When a 2D sheet of HfSSe (+3.2% uniaxial strain along a shortest lattice vector, other dimensions held) is calculated with HSE06@PBE, the calculated minimum direct band gap is 2.399 eV.

When Nb<sub>2</sub>W (#164) (+1% biaxial strain in the (0001) plane, other dimensions held) is calculated with PET-OMAD-S (machine-learned potential), the lowest Γ-point phonon frequency excluding acoustic modes (imaginary reported as negative) is 124.2 cm⁻¹.

When lithium antimony hexafluoride (#148) is calculated with GGA-PBEsol (remark: without LO-TO splitting), the ω<sub>max</sub>(Γ) is 636 cm⁻¹.

When BAl<sub>3</sub>N<sub>4</sub> (#156) is calculated with GGA-PBE, the lowest Γ-point phonon frequency excluding acoustic modes (imaginary reported as negative) is 161.0 cm⁻¹ and the one-third of the trace of the high-frequency dielectric tensor is 4.739.

When ordered Mg<sub>0.625</sub>Zn<sub>0.375</sub>Se<sub>0.75</sub>Te<sub>0.25</sub> (#1) (P1 order with 50% unlike pairs) is calculated with GGA-PBEsol (remark: doubtful: it includes the strain energy of another functional's geometry), the energy measured from that of the P1 ordering with an unlike-pair fraction of 58% is 13.61 meV/atom.

We ran PBE+rVV10L on Pb<sub>3</sub>SiGe<sub>4</sub> (#156) and found that its D(E) averaged from about 0.2 eV below to about 0.2 eV above E<sub>F</sub> is 0.153 states/eV per atom.

When MnLiSeTe (#8) (+3% uniaxial strain along [100]) is calculated with LAK, the D(E) averaged from about 0.4 eV below to about 0.4 eV above E<sub>F</sub> is 0.133 states/eV per atom and the maximum local spin moment is 4.196 μ_B.

We ran MACE-MPA-0 (machine-learned potential) on SnWO5 (Pmm2) and found that its V/N is 14.6 Å3/atom.

We ran GGA-PBEsol on FeCaSr<sub>2</sub>O<sub>4</sub> (#47) and found that its net magnetization is 0.42 μB per atom.

We ran DFT-LDA on Hg2GeSe4 (Aem2) and found that its E<sub>f</sub> is -0.17 eV atom⁻¹.

When double perovskite ScBa2TaO6 (Fm-3m) (P4/mmm order with 100% unlike pairs) is calculated with SevenNet-0 (machine-learned potential), the energy relative to the Pmm2 ordering is -54.43 meV/atom.

When titanium(IV) oxide (#62) is calculated with PET-OMAD-S (machine-learned potential), the V/N is 16.5 Å3/atom. When TiO2 (P42/mnm) is measured, the volume is 10.40 Å³/atom (diffraction).

We ran GGA-PBEsol on Zn3SeTe2 (I-4m2) and found that its incompressibility is 55 GPa.

When WTeO<sub>3</sub>Se<sub>3</sub> (#35) (at 4 GPa) is calculated with r2SCAN+rVV10, the D(E) averaged from about 0.2 eV below to about 0.2 eV above E<sub>F</sub> is 0.353 states/eV per atom.

We ran GGA-PBE on B2 RuSc (Pm-3m) and found that its V/N is 16.5 Å3/atom. In the lab, it shows a volume of 16.43 Å³/atom (diffraction).

We ran GGA-PBE on NiPd<sub>2</sub>Pt<sub>5</sub>Si<sub>8</sub> (#6) (+1.2% uniaxial strain along [010]) and found that its V/N is 15.0 Å3/atom.

When YFe8Al4 (I4/mmm) is calculated with GGA-PBE, the maximum local spin moment is 2.210 μ_B.

We ran r²SCAN on orthorhombic tridymite (silicon(IV) oxide) (#20) (-0.5% uniaxial strain along [100]) and found that its electron effective mass is 0.55 m_0. Measurements on SiO2 (amorphous) find an electron mass of 0.5 m_e (film, tunnelling effective mass, thermally grown thin oxide, Fowler-Nordheim tunnelling).

We ran GGA-PBEsol on pentaniobium trisilicide (#193) and found that its V/N is 15.9 Å3/atom. When Nb5Si3 (I4/mcm) is measured, the volume is 16.03 Å³/atom (diffraction).

We ran GGA-PBEsol on TaGe (#6) and found that its mean Ta-site bond distance (CN = 4) is 2.735 Å.

When Sc2Ti2O7 (C2/m) is calculated with MACE-MPA-0 (machine-learned potential), the V/N is 13.5 Å3/atom.

When Cu8SbAs3 (Amm2) is calculated with PET-OMAD-S (machine-learned potential), the V/N is 14.3 Å3/atom.

We ran GGA-PBEsol on Ag<sub>2</sub>Sc (#191) (at 3 GPa) and found that its D(E) averaged from about 0.2 eV below to about 0.2 eV above E<sub>F</sub> is 0.930 states/eV per atom and its mean magnitude of the group velocity on the Fermi surface is 4.125 10⁵ m/s.

When Pb<sub>2</sub>Pt<sub>3</sub>TeS (#160) (-1.5% uniaxial strain along [0001]) is calculated with PET-OMAD-S (machine-learned potential) (remark: doubtful: it relaxed to a cell whose proportions differ from the given one's by over 8%), the V/N is 21.9 Å3/atom.